Simulation summary

We ran DFT-HSE06 on Mg₂Cd₃Se₃Te₂ (#160) (remark: without LO-TO splitting) and found that its ω_max(Γ) is 315 cm⁻¹. We ran DFT-HSE06 on KGaSe₂ (#140) (in the KGaPo₂ lattice) (remark: without LO-TO splitting) and found that its ω_max(Γ) is 235 cm⁻¹. When In4AlP4Sb (Imm2) (+1.5% uniaxial strain along [010], other dimensions held) is calculated with DFT-PBEsol (remark: without LO-TO splitting), the ω_max(Γ) is 378 cm⁻¹. We ran DFT-r2SCAN on Ag₄ZrTe₃S (#8) (in the Ag₄TiTe₃S lattice) (remark: without LO-TO splitting) and found that its ω_max(Γ) is 370 cm⁻¹. We ran GFN1-xTB (tight binding) on cubic BAs (remark: without LO-TO splitting) and found that its ω_max(Γ) is 703 cm⁻¹. As measured, it has a highest zone-centre phonon of 698 cm⁻¹ (zinc blende, single crystal, 294 K, Raman spectroscopy). We ran HISS on FeAs₂ (#140) (remark: without LO-TO splitting) and found that its ω_max(Γ) is 277 cm⁻¹. We ran SevenNet-0 (machine-learned potential) on HfZr2VN4 (Pmmm) (remark: without LO-TO splitting) and found that its ω_max(Γ) is 533 cm⁻¹. When vacancy-ordered double perovskite Cs₂SnBr₆ is calculated with DFT-PBEsol (remark: without LO-TO splitting), the ω_max(Γ) is 206 cm⁻¹. Experiment gives it a highest zone-centre phonon of 222 cm⁻¹ (298 K, nu3 (t1u) mode).